First-principles data

- HgGa4As4Se (space group R3m), +2.4% uniaxial strain along [1-100]: r2SCAN meta-GGA ΔE vs. the undeformed cell 4.106 meV per atom, tension-positive uniaxial stress 2.357 GPa
- B-type scandium oxide (space group C2/m), at 1.5 GPa: SG4 calculated Eg 3.51 eV; vs expt.: Sc2O3 (Ia-3) at ambient pressure: band gap 5.7 eV
- MgZn5S6 (space group C222), -3% uniaxial strain along [001], other dimensions held: PET-OMAD-S+D3(BJ) (machine-learned potential) ΔE vs. the undeformed cell 5.461 meV per atom, tension-positive uniaxial stress -3.095 GPa
- Mo2RhAl (space group P4/mmm): RPA@r2SCAN heat of formation -0.16 eV/atom
- KYZnCl6 (space group P312): DFT-LDA calculated Eg 4.08 eV
- ZrRu2N (space group P4/nmm): PET-OMat-S (machine-learned potential) heat of formation -0.66 eV/atom
- C6H4INO (space group P21): rVV10 bulk elastic modulus 13 GPa
- SbP5 (space group Cm), -4.5% biaxial strain in the (001) plane, other dimensions held: DFT-LDA near-Fermi-level density of states (DOS, window half-width ≈ 0.2 eV) 0.243 states/eV per atom
- Zn2CdTe3 (space group Cmc21): MACE-MPA-0+D3(BJ) (machine-learned potential) bulk elastic modulus 49 GPa
- Hg3GeO4 (space group P1): r2SCAN+D3(BJ) a-axis length 5.185 Å, lattice parameter b 5.523 Å, unit-cell parameter c 5.715 Å, density 8.854 g/cm3, average nearest-neighbour interatomic distance 1.895 Å, minimum first-shell distance around Ge 1.738 Å
- zinc indate, free-standing 2D crystal: MACE-MPA-0 (machine-learned potential) mean in-plane stiffness (2D Young's modulus) 132.7 N/m
- VSn2TaO8 (space group Immm): r2SCAN meta-GGA heat of formation -2.36 eV/atom
- ordered Sr0.5Ca0.5SnO3 (space group P4/mmm): MACE-MPA-0 (machine-learned potential) heat of formation -2.29 eV/atom
- CrB-type niobium monoboride, +3% biaxial strain in the (010) plane: DFT (PBEsol) mean atomic volume 11.7 A^3/atom; vs expt.: unstrained NbB (Cmcm): volume 11.39 Å³/atom (diffraction)
- Sc2GeO5 (space group C2/c): WC me* 0.99 m_e
- Ag2UO4 (space group I4/mmm): rVV10+U harmonic average of the effective mass of holes over crystal directions 1.436 m_e, G_VRH 14.47 GPa, Young's modulus (Voigt–Reuss–Hill average) 41.40 GPa, second-order elastic constant C11 155.8 GPa, second-order elastic constant C12 68.66 GPa